First-principles data

Compound	Symmetry	Method	Volume [Å3/atom]	measured
LaGeSb	Cmcm	rev-vdW-DF2	26.9	-
Fe5GaAl4	P4/mmm	r²SCAN	12.8	-
CaIn2Bi	P4mm	r2SCAN+rVV10	28.1	-
Ba2Pt	R-3m	r²SCAN	46.0	-
YMn2Si2	I4/mmm	r²SCAN	15.8	-
Li4Fe2Si3O10	C2/c	r2SCAN+U	10.9	-
cation-ordered wurtzite Zn3WN4	-	HSE06+D3	12.0	-
Hf3MoC4	R-3m	r²SCAN	11.9	-
ferroelectric orthorhombic HfO2	-	PBE0	11.1	HfO2 (P21/c): volume = 11.53 Å³/atom (diffraction)
CaS3	Aea2	r2SCAN+rVV10	21.9	-
bonaccordite (Ni2FeO2(BO3))	-	r2SCAN+U	9.4	volume = 9.38 Å³/atom (diffraction)
Ta3W2Mo4	I4/mmm	r2SCAN+rVV10	16.2	-
Li2CdSnS4	Pmn21	r2SCAN+rVV10	22.4	volume = 22.48 Å³/atom (296 K, diffraction)
AgZnInSe3	Cm	r2SCAN+rVV10	25.8	-
Cu4FeGe2S7	C2	r²SCAN	18.3	-
MoCr4	I4/m	r²SCAN	13.5	-